Calculated properties

crystal  symmetry  system  expt.  theory  remark  result
rutile SnO2  -  (100)-oriented surface, 4.8 Å thick layer  -  PET-OMat-S (machine-learned potential)  -  specific surface energy 1.09 J/m²
ordered W0.5Mo0.5S2  Cm, no. 8  -  -  PET-OMAD-S+D3(BJ) (machine-learned potential)  -  volume 16.3 A^3/atom
ZrSiC2  R3m, no. 160  neutral interstitial O atom (O_i), calculated in a cell of 64 atoms  -  GGA-PBEsol  -  calculated widest band gap in the vicinity of the Fermi level 0.862 eV; calculated gap between the highest occupied and lowest unoccupied levels 0.862 eV
MoGeSi  I4mm, no. 107  -  -  PET-MAD-S 1.6 (machine-learned potential)  -  min. optical phonon freq. at Γ (imag. as negative) 198.7 cm⁻¹
IrCoGeSi  P2_1, no. 4  -  -  revPBE  -  calculated band gap 0.00 eV
Rh  -  (111) film, approximately 11 Å thick, with Au on the outermost Rh sites  -  LDA  -  work function Φ 5.39 eV
NiFe  Pmmn, no. 59  (100)-oriented surface, 5.0 Å thick layer  -  LDA  -  magnetic moment 1.67 μ_B/atom
Ni3S2  -  (10-11) film, approximately 12 Å thick, with Mg on the outermost Ni sites  -  GGA-PBE  -  average DOS within approximately ±0.2 eV of the Fermi level 0.596 states/eV per atom
Co4HfZrSiGe3  Amm2, no. 38  -  -  MACE-MPA-0 (machine-learned potential)  -  volume 14.3 A^3/atom
ordered W0.5Mo0.5O3  Pm, no. 6  sheet, 2 layers thick  -  rev-vdW-DF2  doubtful  CBM depth below vacuum 7.21 eV
HgZnSeTe  R3m  (11-20) surface, 6.5 Å film  -  PBE+D3  -  ionisation energy 5.27 eV
TiV3Al2C2  P3m1, no. 156  -  -  PET-OMat-S (machine-learned potential)  -  elastic modulus C44 127.8 GPa; VRH Poisson's ratio 0.193; polycrystalline longitudinal elastic wave velocity v_l 8.157 km/s; speed of sound (shear waves, polycrystal) 5.032 km/s; Debye temperature from elastic constants 712.4 K
rock-salt LaAs  -  (001)-oriented surface, 6.2 Å thick layer  -  GGA-PBE  -  average DOS within approximately ±0.2 eV of the Fermi level 0.062 states/eV per atom
ScAu2  I4/mmm, no. 139  (001)-oriented surface, 13.2 Å thick layer  -  r²SCAN  doubtful: it includes the strain energy of another functional's geometry  specific surface energy 1.62 J/m²
Zr2Rh  I4/mcm, no. 140  neutral Zr-on-Rh antisite (Zr_Rh), calculated in a cell of 24 atoms  -  r2SCAN+D3(BJ)+SOC  -  average DOS within approximately ±0.4 eV of the Fermi level 1.171 states/eV per atom
BiSbTe3  R3m, no. 160  sheet, 2 layers thick  -  PBE+D3  -  direction-averaged hole mass m_h (harmonic mean) 0.233 m_e
CdZnSe2  P3m1  (11-20) surface, 8.4 Å film  bulk CdZnSe2 (alloy, F-43m): band gap = 2.1 eV (experimental value quoted from Adachi's 2009 compilation)  PBE0@PBE  -  calculated band gap 3.24 eV
BaCo2As2  I4/mmm, no. 139  -  -  GGA-PBE  -  average DOS within approximately ±0.2 eV of the Fermi level 0.886 states/eV per atom; DOS spin polarization near E_F 23.43 %; maximum local spin moment 0.191 μ_B
Sn2TeSSe2  P2/m, no. 10  sheet, thickness 1 layer  -  HSE  -  calculated band gap 0.00 eV
Os4Cd3Si3  C2/m, no. 12  (100)-oriented surface, 21.0 Å thick layer  -  r²SCAN  -  work function Φ 3.83 eV
W3Ge2Si4  C2/m  -  -  GGA-PBE  -  lattice parameter a 8.635 Å; b 3.266 Å; c-axis lattice parameter 9.827 Å
ordered GaP0.5As0.5  P3m1, no. 156  (11-20)-oriented surface, 7.8 Å thick layer  -  PBE0@PBE  -  ionisation energy 6.08 eV
ScAlO3  R3c, no. 161  Pb-for-Al substitution (Pb_Al), Pb doping level: 25%  -  GGA-PBEsol  -  total spin moment m_s of the cell 1 μ_B; maximum local spin moment 0.146 μ_B
hexagonal-diamond Ge  -  (10-10)-oriented surface, H-capped slab of thickness 6.9 Å  -  GGA-PBEsol  -  CBM depth below vacuum 3.53 eV